First-principles data

Compound & Space group & System & Functional & Remark & Result & expt. \\
\hline
intermetallic Pt3NiAl6 & P3m1, No. 156 & (11-20) slab, 6.2 Å thick & GGA-PBEsol & doubtful & DOS within ~0.2 eV of E_F 0.452 states/eV per atom & - \\
cadmium antimonide (CdSb) & Pbca, No. 61 & (010) slab, 4.1 Å thick & LDA & - & calculated E_g (direct) 1.171 eV & - \\
1T-TiSe2 & - & substitutional La on the Ti site (La_Ti), sublattice concentration 1/9 & optB88-vdW & doubtful: it includes the strain energy of another functional's geometry & substitutional energy 0.02 eV & - \\
ZrCl4 & P2/c & - & PET-OMat-S+D3(BJ) (machine-learned potential) & - & V/N 27.7 A^3/atom & volume 27.82 Å³/atom (diffraction) \\
ordered HfS0.5Se1.5 & P-3m1, No. 164 & - & r²SCAN+D3(BJ) & - & lattice parameter a 7.423 Å; lattice parameter c 6.146 Å; mass density 7.090 g/cm³; nearest-neighbor distance averaged over all atoms 2.610 Å; mean interlayer distance 6.146 Å & - \\
ordered In0.5Al0.5N & P3m1, No. 156 & (11-20) slab, 4.9 Å thick & PBE0@PBE & - & VBM depth below vacuum 6.30 eV & - \\
ordered Ga0.5In0.5As0.5Sb0.5 & P3m1, No. 156 & neutral vacancy on the Ga sublattice (V_Ga) (next to 4 As), 36 atoms/cell & r²SCAN+rVV10 & doubtful: the moment doesn't fit the electron count, so bands are partly filled on this k-mesh & total spin magnetic moment of the cell 1.492 μB; max. atomic spin moment m_s 0.174 μB & - \\
3R-WSe2 & R3m, No. 160 & - & GFN1-xTB (tight binding) & - & max. Γ phonon freq. (computed cell) 309.4 1/cm & - \\
scandium ruthenium carbide (Sc3RuC4) & Immm, No. 71 & (100) slab, 4.9 Å thick & GGA-PBEsol & - & work function Φ 3.62 eV & - \\
Ga3AlPAs3 & R3m & (11-20) surface, 4.0 Å film & PET-MAD-S 1.6+D3(BJ) (machine-learned potential) & - & γ_surf 0.75 J/m^2 & - \\
rock-salt BaTe & Fm-3m & (110) surface, 14.7 Å film & GGA-PBEsol & - & calculated E_g (direct) 1.361 eV & - \\
niobium tungsten sulfide (NbWS4) & P-6m2, No. 187 & substitutional Cl on the S site (Cl_S) (next to 3 W), sublattice concentration 1/16 & SevenNet-0 (machine-learned potential) & doubtful: it includes the strain energy of another functional's geometry & substitutional energy 0.48 eV & - \\
cesium lithium chromium oxide (CsLiCrO4) & F-43m, No. 216 & (110) slab, 14.5 Å thick & r²SCAN & doubtful & calculated E_g (direct) 2.512 eV & - \\
Pt2GeSi & Pm & - & r²SCAN & - & DOS within ~0.4 eV of E_F 0.242 states/eV per atom & - \\
ordered Hf0.5Zr0.5N & P-6m2, No. 187 & neutral vacancy on the N sublattice (V_N), 36-site supercell, all Δμ = 0 relative to the elemental phases & GGA-PBE & - & formation energy E_f 3.32 eV & - \\
ordered Sn0.5Si0.5O2 & Cmmm, No. 65 & substitutional F on the O site (F_O) (3-fold site), sublattice concentration 1/16 & SevenNet-l3i5 (machine-learned potential) & - & substitutional energy 0.52 eV & - \\